DFT results

Compound, Space group, Case, Method, Remark, Result, expt.
TaIr, Pm-3m, -, LDA, -, density of electronic states g(E) within roughly 0.2 eV on either side of the Fermi level 1.316 states/eV per atom; mean Fermi velocity ⟨v_F⟩ 4.915 10⁵ m/s, -
A15 Mo3Si, Pm-3n, -, PBEsol, -, V/N 14 Å^3/atom, volume 14.58 Å³/atom (diffraction)
BaSrMg₂Si₂, "P4mm, No. 99", uniaxial strain ∥ [100]: -2.4%, MACE-MPA-0 (machine-learned potential), -, E(ε) − E(0) 3.344 meV per atom; longitudinal stress in uniaxial tension (+) or compression (−) -1.617 GPa, -
In2Si, Fm-3m, -, SCAN, doubtful, density of electronic states g(E) within roughly 0.2 eV on either side of the Fermi level 0.201 states/eV per atom, -